{"compound": "MoN", "space_group": "P-62m", "method": "SOGGA", "volume [Å³/atom]": 10.5, "experiment": "MoN (P63mc): volume = 10.01 Å³/atom (diffraction)"}
{"compound": "AsPTe3", "space_group": "Cm", "method": "rVV10", "volume [Å³/atom]": 29.5}
{"compound": "AlNb6Sn", "space_group": "Pm-3", "method": "r²SCAN", "volume [Å³/atom]": 18.0}
{"compound": "Pb3Se3TeZn", "space_group": "R3m", "method": "GFN1-xTB (tight binding)", "volume [Å³/atom]": 25.9}
{"compound": "KNa2RbS2", "space_group": "P4mm", "method": "PBEsol", "volume [Å³/atom]": 26.3}
{"compound": "Cd3STe2", "space_group": "P-3m1", "method": "r²SCAN", "volume [Å³/atom]": 25.4}
{"compound": "Al4Ta", "space_group": "R-3m", "method": "HSE06", "volume [Å³/atom]": 16.8}
{"compound": "Hg5S4Se", "space_group": "R3m", "method": "MACE-MPA-0 (machine-learned potential)", "volume [Å³/atom]": 27.9}
{"compound": "Mg3ZnO4", "space_group": "P-6m2", "system": "+1% uniaxial strain along [11-20]", "method": "vdW-DF-cx", "volume [Å³/atom]": 11.5}
{"compound": "AgCuZnSiTeSe3", "space_group": "P1", "method": "r²SCAN", "volume [Å³/atom]": 23.9}
{"compound": "Ca6Cd3Ga2Mg", "space_group": "I4mm", "method": "r²SCAN", "volume [Å³/atom]": 27.0}
{"compound": "Pb2S3Tl2", "space_group": "C2/m", "system": "(001) biaxial strain, ε = -1%", "method": "rVV10", "volume [Å³/atom]": 28.9}
{"compound": "O3P2", "space_group": "R3m", "method": "LDA", "volume [Å³/atom]": 16.1, "experiment": "O3P2 (P21/m): volume = 16.60 Å³/atom (diffraction)"}
{"compound": "BaRu2Cd", "space_group": "R-3m", "method": "r²SCAN", "volume [Å³/atom]": 26.2}
{"compound": "GaInN2", "space_group": "R3m", "method": "HSE06", "volume [Å³/atom]": 13.4}
{"compound": "IrMoRhW", "space_group": "Pmmm", "method": "PET-OMat-S (machine-learned potential)", "volume [Å³/atom]": 15.0}
{"compound": "CoCu", "space_group": "Amm2", "method": "EAM (force field)", "volume [Å³/atom]": 11.5}
{"compound": "Ca2Pd3Ga", "space_group": "R-3m", "method": "SCAN+rVV10", "volume [Å³/atom]": 18.3}
{"compound": "Co3Mo", "space_group": "I4/mmm", "method": "r²SCAN", "remark": "doubtful", "volume [Å³/atom]": 11.5, "experiment": "Co3Mo (P63/mmc): volume = 11.69 Å³/atom (diffraction)"}
{"compound": "Nb2Pd3", "space_group": "Immm", "system": "+1.5% [010] uniaxial strain", "method": "HSE06", "volume [Å³/atom]": 15.8}
{"compound": "Ba4CuZn", "space_group": "P4/mmm", "method": "PBEsol", "volume [Å³/atom]": 38.5}
{"compound": "Al2GeO6Zn", "space_group": "R3", "method": "r²SCAN", "volume [Å³/atom]": 9.1}
{"compound": "Cd2HgSSe3Zn", "space_group": "Pmm2", "system": "(001) biaxial strain, ε = -2.4%", "method": "LDA", "volume [Å³/atom]": 24.7}
{"compound": "MgZn3Hg2S5Se", "space_group": "Cm", "method": "r²SCAN", "volume [Å³/atom]": 22.6}